Computed values

| crystal | symmetry | theory | result | expt. |
|---|---|---|---|---|
| PbNbO3F | P2_1/c | r²SCAN+rVV10 | volume 14 Å³/atom | - |
| Ca8Sn2Te9 | P-3m1 | r²SCAN | volume 34 Å³/atom | - |
| fcc Ir | Fm-3m | r²SCAN | bulk modulus 380 GPa | bulk modulus 326 GPa (powder, synchrotron XRD in diamond anvil cell) |
| ScHf5N3 (310) surface | C2/m | r²SCAN | work function 3.2 eV | - |